DFT results

* VTiS2 (P-3m1): SCAN density of states within about 0.4 eV of the Fermi level 0.699 states/eV per atom
* NiCuO2 (C2/m), spins parallel: SOGGA density of states within about 0.4 eV of the Fermi level 0.402 states/eV per atom, spin polarisation near the Fermi level 50.14 %, largest spin moment on one atom 1.064 μB
* WTaHf2S8 (P3m1): DFT (LDA) density of states within about 0.4 eV of the Fermi level 0.302 states/eV per atom
* PdCl2 (Pa-3): HISS density of states within about 0.4 eV of the Fermi level 0.518 states/eV per atom
* Cr3CP (Cmcm), no spin: v2-sregTM density of states within about 0.4 eV of the Fermi level 1.012 states/eV per atom
* Cu2BaS4 (I41/a): DFT-HSE06 density of states within about 0.4 eV of the Fermi level 0.182 states/eV per atom
* AlHf7C2N2 (Pmm2), +3% biaxial strain in the (001) plane, other dimensions held: DFT-PBEsol density of states within about 0.4 eV of the Fermi level 0.503 states/eV per atom, energy relative to the unstrained cell 38.39 meV/atom, mean in-plane stress, positive in tension 12.75 GPa
* Ba2CuB2O6 (R-3m): PBEsol+SOC density of states within about 0.4 eV of the Fermi level 0.212 states/eV per atom, largest spin moment on one atom 0.638 μB, largest orbital moment on one atom, in size 0.093 μB
* HfVSi4C6 (Cm): DFT (LDA) density of states within about 0.4 eV of the Fermi level 0.322 states/eV per atom, spin polarisation near the Fermi level 36.18 %, largest spin moment on one atom 0.520 μB
* Au3AgO4 (P-1), P-1 order with 43% unlike pairs: SOGGA density of states within about 0.4 eV of the Fermi level 0.374 states/eV per atom
* Pt2NiZn (I4/mmm), spins alternating (110) planes: DFT-r2SCAN (remark: doubtful: the average over energy may be far from the value at the Fermi level itself, and can even change the other way) density of states within about 0.4 eV of the Fermi level 0.620 states/eV per atom
* MoWC (Pca21): r2SCAN+rVV10 density of states within about 0.4 eV of the Fermi level 0.500 states/eV per atom
* ScGeTe4 (Cmc21), at 1.5 GPa: DFT-r2SCAN density of states within about 0.4 eV of the Fermi level 0.380 states/eV per atom
* GeSi3C3 (R3m): DFT-PBEsol density of states within about 0.4 eV of the Fermi level 0.198 states/eV per atom
* TiNb2 (P63/mmc): DFT-PBEsol density of states within about 0.4 eV of the Fermi level 1.410 states/eV per atom
* TaV2Rh3Ni6 (C2/m): DFT-PBEsol density of states within about 0.4 eV of the Fermi level 0.921 states/eV per atom
* Cu4Y2As5 (I4/mmm), +0.8% uniaxial strain along [110]: HISS density of states within about 0.4 eV of the Fermi level 0.233 states/eV per atom
* NiAl4 (P3121): BEEF-vdW density of states within about 0.4 eV of the Fermi level 0.356 states/eV per atom
* Nb3PdO8 (Cm), on the lattice of Nb3NiO8: r2SCAN+rVV10 density of states within about 0.4 eV of the Fermi level 0.284 states/eV per atom
* Ir6CrRu (P4/mmm): DFT-PBEsol (remark: not the ground state) density of states within about 0.4 eV of the Fermi level 0.947 states/eV per atom, largest spin moment on one atom 1.365 μB
* 9R-BaRuO3 (R-3m), +2% biaxial strain in the (0001) plane, other dimensions held: DFT-PBEsol density of states within about 0.4 eV of the Fermi level 0.606 states/eV per atom, energy relative to the unstrained cell 7.884 meV/atom, mean in-plane stress, positive in tension 4.897 GPa
* L10 FePt: SCAN (remark: not the ground state) density of states within about 0.4 eV of the Fermi level 0.697 states/eV per atom, largest spin moment on one atom 3.266 μB; vs experiment: ordered moment = 2.8 μB (for Fe, by neutron diffraction, on a bulk sample)
* GaW3C2 (P63/mmc): revTPSS density of states within about 0.4 eV of the Fermi level 0.612 states/eV per atom
* Fe3U2Ge (P63/mmc): DFT-PBEsol density of states within about 0.4 eV of the Fermi level 1.665 states/eV per atom